Calculated properties

With PBEsol+D3(BJ), we obtain for CdTe5 (Pmna) (+0.5% uniaxial strain along [010]) a calculated electronic band gap of 0.00 eV.
With PBE, we obtain for Cu7Al2Ga2 (P-6m2) (+2% uniaxial strain along [1-100]) a cell length a of 4.209 Å, a cell length c of 10.07 Å, a mass density of 6.963 g/cm³, an average nearest-neighbor distance of 2.447 Å, a min. Ga–1NN distance of 2.418 Å and a longest Ga bond length in the first coordination shell of 2.908 Å.
Calculations on HfW2VN2 (P4mm) (at 4 GPa) with LDA yield a cell length a of 3.050 Å, a cell length c of 7.456 Å, a mass density of 14.97 g/cm³, an average nearest-neighbor distance of 2.112 Å, a min. N–1NN distance of 1.972 Å and a longest N bond length in the first coordination shell of 2.235 Å.
With PBEsol, we obtain for Cs4InNbBr12 (R-3m) (remark: doubtful) an electron effective mass m* of 2.39 mₑ.
Calculations on ScGaO3 (Cm) with LDA (remark: doubtful) yield a hole conductivity effective mass (directional harmonic mean) of 1.978 mₑ.
Calculations on Pb2HfRuO6 (Fm-3m) with PBEsol yield a magnetization M of 0.20 μB/atom.
Calculations on Sr2CrFeO5 (Fmm2) with r2SCAN yield a magnetization M of 0.00 μB/atom.
With PBE, we obtain for SnGe2O6 (C222) (on the lattice of SnSi2O6) (remark: doubtful) a hole conductivity effective mass (directional harmonic mean) of 3.330 mₑ.
Calculations on Cs2PdF6 (Fm-3m) (-1% uniaxial strain along [111]) with r2SCAN yield an atomic volume of 20.1 Å³ per atom. Experimentally, unstrained Cs2PdF6 (Fm-3m) has a volume of 20.25 Å³/atom (diffraction).
Calculations on Al5In3P2As2Sb4 (Cm) with PBE yield an atomic volume of 28.3 Å³ per atom.
Calculations on Cr2HfZrN4 (Cmmm) (-4.5% biaxial strain in the (001) plane) with SevenNet-l3i5 (machine-learned potential) yield a strain energy E_s of 56.03 meV atom⁻¹ and a mean in-plane stress σ_∥ (positive = tensile) of -20.00 GPa.
Calculations on Pb2HfTiO6 (P4mm) with LDA yield a mass density of 9.527 g/cm³, an average nearest-neighbor distance of 2.058 Å, a cell length a of 3.967 Å and a cell length c of 8.162 Å.